When the AgAuHf(110) surface (space group P4/mmm, no. 123) (7.5 Å thick) is calculated with r2SCAN+SOC (remark: doubtful: it includes the strain energy of another functional's geometry), the E_surf is 1.33 J m⁻².

We ran hybrid DFT (HSE06) on a (110)-cut slab of HfMn3Ta2 (approx. thickness 9 Å, Fe instead of the outermost Mn) and found that its DOS within ~0.2 eV of EF is 0.267 states/eV per atom, its near-EF spin polarization is -32.61 % and its largest atomic spin magnetic moment is 2.557 μB.

When Mg4MnSTe4 (space group I-4) is calculated with PET-OMat-S+D3(BJ) (machine-learned potential), the B0 is 44 GPa.

We ran HSE12s on the Ag2Cu3F8(110) surface (space group C2/m, no. 12) (15.3 Å thick) (remark: doubtful: the cells may differ in a second way, such as a distortion that only some of them made, so their differences needn't come from the stated change) and found that its electron affinity χ is 4.12 eV.

We ran vdW-DF2 on Hf_Ti (site 1 of 2) in C4TaTi3 (space group Cmmm, no. 65) (1/12 substitution) and found that its DOS within ~0.4 eV of EF is 0.251 states/eV per atom.

When C4NSc8 (space group R-3m, no. 166) is calculated with MACE-MPA-0 (machine-learned potential), the shear modulus (VRH average) is 66.25 GPa, the E_VRH is 165.3 GPa, the C11 is 216.7 GPa, the C12 is 68.90 GPa, the C13 is 61.00 GPa and the C33 is 174.6 GPa.

We ran DFT-PBEsol on neutral V_Cl (1-fold site) in Cl5Cs2Tl (space group I4mm, no. 107) (32 atoms per supercell, pure elements as reference) and found that its ΔEf is 1.64 eV.

When the AlAs2Ga5P4(010) surface (space group Cm, no. 8) (11.7 Å thick) is calculated with hybrid DFT (HSE06), the average nearest-neighbor distance is 2.362 Å, the film thickness (nucleus to nucleus) is 10.41 Å and the closest atom–atom distance is 2.324 Å.

We ran hybrid DFT (HSE06) on the AgNiSe3(010) surface (space group C2/m, no. 12) (17.3 Å thick) and found that its theoretical band gap is 0.00 eV.

When Ba4CaO6Sr (space group C2/m, no. 12) is calculated with rigid-ion Morse (force field), the average volume per atom is 18.8 A^3/atom.

When the AlNNbTi(11-20) surface (space group P-6m2, no. 187) (7.5 Å thick) is calculated with hybrid DFT (HSE06), the work function is 3.29 eV.

When the AlPt5Zn2(100) surface (space group Pbam, no. 55) (10.8 Å thick) is calculated with DFT-PBEsol, the work function is 4.99 eV.

When Cd_Cu in AlCuSe4Sn (space group Imma, no. 74) (1/4 substitution) is calculated with GAM, the theoretical occupied-unoccupied gap is 0.000 eV.

We ran DFT (r2SCAN) on Ge substituting for As in VMn2As (space group Fm-3m) (1 in 8) and found that its substitution energy E_sub is -0.31 eV.

We ran HISS on Pb substituting for Li (8-fold site) in Li9NS3 (space group Pm-3m) (1 in 36) and found that its theoretical maximum gap around the Fermi energy is 2.310 eV and its theoretical occupied-unoccupied gap is 0.000 eV.

We ran hybrid DFT (HSE06) on AsGaIn2Sb2 (space group I-4m2, no. 119) and found that its theoretical occupied-unoccupied gap is 0.141 eV.

When As2BaMnO8 (space group C2/m, no. 12) is calculated with hybrid DFT (HSE06) (remark: not the ground state), the formation energy from the elements is -1.77 eV/atom.

In the lab, undoped Bi2Se2Te (alloy, R-3m) shows a band gap of 0.25 eV (ARPES at 10-80 K). When Sc substituting for Bi in skippenite (Bi2Se2Te) (space group R-3m) (1 in 14) is calculated with hybrid DFT (HSE06), the theoretical maximum gap around the Fermi energy is 1.535 eV and the theoretical occupied-unoccupied gap is 1.535 eV.

We ran HSE12 on a (110)-cut slab of Ag2RuSc3 (thickness ≈ 9 Å, indices referred to the ordered cell, Cu substituted for the outermost Ag) and found that its theoretical band gap is 0.00 eV.

We ran vdW-DF-cx on CrHf6PbSn (space group P-6, no. 174) (remark: doubtful: it includes the strain energy of another functional's geometry) and found that its E_mix (ref. Hf6CrSn2 and Hf6CrPb2, both P-62m) is -0.345 meV per atom.

When Pt2Sn3 (space group R-3c, no. 167) is calculated with DFT (LDA) (remark: doubtful), the DOS within ~0.2 eV of EF is 0.365 states/eV per atom.

We ran DFT (r2SCAN) on the AgAlCu(100) surface (space group P21/m, no. 11) (8.2 Å thick) and found that its E_surf is 1.20 J m⁻².

We ran HSEsol on Co_Pd in L12 Cu3Pd (1/8 substitution) (remark: doubtful) and found that its total spin moment per cell is 2.015 μB.

When a neutral vanadium antisite on the nickel site in F7Na2NiV (space group Imma, no. 74) (cell size N_atoms = 44) is calculated with hybrid DFT (HSE06) (remark: not the ground state; doubtful: two programs disagree under PBEsol), the total spin moment per cell is 17 μB.